DFT results

Crystal; Symmetry; System; experiment; Functional; Remark; Result
SrCaO2; P4/mmm; 1 + 1 superlattice; -; r²SCAN; -; "density 4.223 g/cm3; mean nearest-neighbor separation 2.502 angstrom; cell length a 3.542 angstrom; unit-cell edge length c 5.005 angstrom; mean bond length at the Sr site for 6-fold coordination 2.504 angstrom; mean bond length at the Ca site for 6-fold coordination 2.504 angstrom"
Ba2MgS3; P-3m1; -; -; r2SCAN0+SOC; -; cell volume per atom 27.2 Å3/atom
LaAu2ZnSi; I-4m2; on the lattice of LaAu2ZnAl; -; r²SCAN; -; ρλ along the c-axis 25.32 10⁻¹⁶ Ω m²
Zr2AlC; R3m; -; -; HSE12; -; "average DOS within approximately ±0.2 eV of the Fermi level 0.199 states/eV per atom; average band velocity magnitude at EF 7.083 10⁵ m/s"
TiIrRhPt; Pmmm; -; -; HSE06; -; B0 294 GPa
Ba2InBiO6; R-3; -; -; PBEsol; -; me* 0.55 m₀
Ta2AlC MAX phase; P63/mmc; +2.4% biaxial strain in the (10-10) plane; -; PBEsol; -; lowest zone-center optical phonon frequency (negative if imaginary) 58.67 cm-1
kesterite CZTSe; I-4; +2% biaxial strain in the (001) plane; unstrained Cu2ZnSnSe4 (I-4): highest zone-centre phonon = 236 cm⁻¹ (powder, Raman); r²SCAN; without LO-TO splitting; highest phonon wavenumber at q = 0 (without LO–TO splitting) 219 cm-1
ZnC2N2S2; C2/m; -; -; MVS; -; theoretical minimum direct band gap 4.182 eV
Ba2WO4; I4/mmm; -; -; PBEsol; -; "density 8.179 g/cm3; mean nearest-neighbor separation 2.202 angstrom; cell length a 3.968 angstrom; unit-cell edge length c 13.47 angstrom; ⟨d⟩ from the W site to its 6 NNs 2.019 angstrom"
Zn2TeCl2; C2/m; -; -; rVV10; doubtful: the cells may differ in a second way, such as a distortion that only some of them made, so their differences needn't come from the stated change; frequency of the highest optical mode at Γ in the computed cell 268.7 cm-1
Ba2YAuO6; Fm-3m; -; -; PBEsol; -; ΔHf -2.20 eV/atom
SiSn; P-6m2; +2% biaxial strain in the (0001) plane, other dimensions held; -; TM; doubtful: the gap is so narrow that the bands may be crossed or inverted; theoretical bandgap energy 0.02 eV
LaOsSi3; I4mm; -2% biaxial strain in the (001) plane; -; r²SCAN; -; lowest zone-center optical phonon frequency (negative if imaginary) 125.6 cm-1
ScAlN2; Pmmn; +3% uniaxial strain along [100], other dimensions held; -; r²SCAN; -; "energy relative to the unstrained structure 13.63 meV/atom; axial stress under uniaxial loading (tensile positive) 14.61 GPa"
SnSi2Ge3; Cm; +2% biaxial strain in the (001) plane, other dimensions held; -; rVV10; -; "energy relative to the unstrained structure 8.469 meV/atom; mean in-plane stress σ∥ (positive = tensile) 2.564 GPa"